Computed values

Task: estimate the hybrid DFT (HSE06) result for monoclinic K2CaTiS4 (space group P2/m).
Answer: crystallographic density Dx 2.591 g/cc, mean distance to the closest neighbouring atom 2.676 angstrom, lattice constant a 6.813 angstrom, b 3.829 angstrom, cell length c 7.549 angstrom and lattice angle β of the conventional cell 106.6 °

Q: What does DFT-LDA give for tetragonal BeCdO2 (space group I-42d) (pressurized to 1.5 GPa)?
A: The theoretical direct gap Eg,dir is 1.453 eV.

Task: estimate the HISS result for tetragonal Ag2Cu2Sn (space group I4mm).
Answer: atomic volume 16.8 Å³/atom

Q: What does DFT (PBEsol) give for Pt2CdZn (space group Pmmm) (remark: without LO-TO splitting)?
A: The ω_max(Γ) is 189 cm-1.

Q: What does DFT (PBEsol) give for tetragonal PdNi2Al (space group P4/mmm) (pressurized to 7.5 GPa)?
A: The density of states within about 0.2 eV of the Fermi energy is 0.879 states/eV per atom, the average Fermi velocity is 2.652 10⁵ m/s, the electron spin polarization in an energy window around EF is -33.13 % and the maximum spin magnetic moment on a single atom is 0.287 μB.

Q: What does DFT (PBEsol) give for monoclinic InAl7N5AsP2 (space group Pm) (-2% [010] uniaxial strain) (remark: without LO-TO splitting)?
A: The ω_max(Γ) is 710 cm-1.

Task: estimate the DFT-LDA result for InScTi2Ag2 (space group I4mm).
Answer: magnetic moment 0.00 Bohr magnetons per atom

Task: estimate the BEEF-vdW result for rhombohedral Sr2BN2Cl (space group R-3m).
Answer: formation energy per atom -1.59 eV per atom

Task: estimate the MS2 result for monoclinic Al2BiSbTe4 (space group P2/m).
Answer: density of states within about 0.2 eV of the Fermi energy 0.467 states/eV per atom

Task: estimate the r2SCAN+D3(BJ)-ATM result for tetragonal Sc2ZrGaC (space group P4/mmm).
Answer: density of states within about 0.2 eV of the Fermi energy 0.372 states/eV per atom

Q: What does DFT (r2SCAN) give for Zr2AlC MAX phase (space group P63/mmc)?
A: The electrical resistivity at 300 K is 22.7 μΩ cm.

Q: What does HSE12s give for anti-CdCl2-type diyttrium carbide ((0001) biaxial strain, ε = -1.6%)?
A: The density of states within about 0.2 eV of the Fermi energy is 0.638 states/eV per atom, the average Fermi velocity is 2.516 10⁵ m/s, the strain-induced change in total energy is 7.701 meV atom⁻¹ and the mean in-plane stress σ∥ (positive = tensile) is -3.396 GPa.

Task: estimate the hybrid DFT (HSE06) result for orthorhombic IrGaS (space group Pmn21).
Answer: theoretical direct gap Eg,dir 1.587 eV

Q: What does HISS give for MoPt2-type WPt2 (pressurized to 8 GPa)?
A: The atomic volume is 14.5 Å³/atom.

Q: What does DFT (PBEsol) give for rhombohedral Au2InSn (space group R3m)?
A: The formation energy per atom is -0.10 eV per atom.

Q: What does DFT (PBEsol) give for CsCuS (space group Cmcm) (+1.2% uniaxial strain along [010])?
A: The min. optical phonon freq. at Γ (imag. as negative) is 34.17 cm-1, the average high-frequency dielectric constant is 4.396 and the zero-frequency electronic refractive index (directional average) is 2.097.

Task: estimate the r2SCAN+SOC result for monoclinic WTi4 (space group C2/m).
Answer: formation energy per atom 0.03 eV per atom

Q: What does r2SCAN+D4 give for monoclinic Mg6SSe2Te3 (space group Pm)?
A: The me* is 0.25 m0.

Q: What does r2SCAN+SOC give for CsPSSe2 (space group Immm) (+1.6% uniaxial strain along [100], other dimensions held)?
A: The strain-induced change in total energy is 0.665 meV atom⁻¹ and the longitudinal stress in uniaxial tension (+) or compression (−) is 0.373 GPa.

When unstrained SnS (Pnma) is measured, the volume is 24.19 Å³/atom (diffraction).
Q: What does hybrid DFT (HSE06) give for alpha-tin monosulfide (space group Pnma) (-0.75% [010] uniaxial strain)?
A: The atomic volume is 25.3 Å³/atom.

Q: What does r2SCAN+D3(BJ)-ATM give for Au3In (space group Pmmn) (-3% uniaxial strain along [001]) (remark: doubtful)?
A: The strain-induced change in total energy is 3.541 meV atom⁻¹.

Task: estimate the MACE-MPA-0+D3(BJ) (machine-learned potential) result for Cs2FeF5 (space group P4/mmm).
Answer: polycrystalline shear modulus in the Voigt-Reuss-Hill approximation 14.07 GPa, Young's modulus (Voigt–Reuss–Hill average) 34.85 GPa, highest Gamma-point phonon wavenumber of the calculated cell 519.1 cm-1, Poisson's ratio (Voigt–Reuss–Hill average) 0.238, aggregate compressional wave velocity VP 3.337 km/s and vt (polycrystal) 1.956 km/s

Q: What does DFT (PBEsol) give for Zn3Ga2Se6 (space group R3) (+1% uniaxial strain along [0001]) (remark: without LO-TO splitting)?
A: The ω_max(Γ) is 248 cm-1.

Q: What does DFT (r2SCAN) give for cubic Ba2RuInO6 (space group Fm-3m) ((111) biaxial strain, ε = +1%) (remark: not the ground state)?
A: The magnetic moment is 0.30 Bohr magnetons per atom.

Task: estimate the HSE06+D3(BJ) result for In4SSe3Te2 (space group R3m).
Answer: atomic volume 25.3 Å³/atom

Q: What does SevenNet-l3i5 (machine-learned potential) give for tetragonal Rb2GeF2Cl4 (space group I4/mmm)?
A: The formation energy per atom is -1.87 eV per atom.

Measurements on ZnO (P63mc) find a volume of 11.90 Å³/atom (298 K, diffraction).
Task: estimate the vdW-DF-cx result for rocksalt zinc oxide (space group Fm-3m).
Answer: atomic volume 9.9 Å³/atom

Q: What does DFT-LDA give for cubic SrCu2 (space group Fd-3m) (remark: without LO-TO splitting)?
A: The ω_max(Γ) is 153 cm-1.

Q: What does vdW-DF-C09 give for monoclinic Ag2YBiTe4 (space group P2/m) (at the lattice parameters of Na2YBiTe4)?
A: The theoretical energy gap is 0.00 eV.

Q: What does DFT (PBEsol) give for orthorhombic Sr2SnTe3 (space group Immm)?
A: The crystallographic density Dx is 5.401 g/cc, the mean distance to the closest neighbouring atom is 3.230 angstrom, the lattice constant a is 4.606 angstrom, the b is 6.510 angstrom, the cell length c is 13.88 angstrom and the average nearest-neighbor distance at the 6-coordinate Sr site is 3.282 angstrom.

Q: What does DFT (PBEsol) give for HfWGaC (space group P-3m1)?
A: The elastic modulus C33 is 301.0 GPa, the elastic modulus C44 is 146.2 GPa, the Poisson's ratio (Voigt–Reuss–Hill average) is 0.240, the aggregate compressional wave velocity VP is 5.148 km/s, the vt (polycrystal) is 3.012 km/s and the Debye temperature from elastic constants is 408.8 K.

Q: What does DFT (PBEsol) give for orthorhombic NiAuIn (space group Imma)?
A: The atomic volume is 18.0 Å³/atom.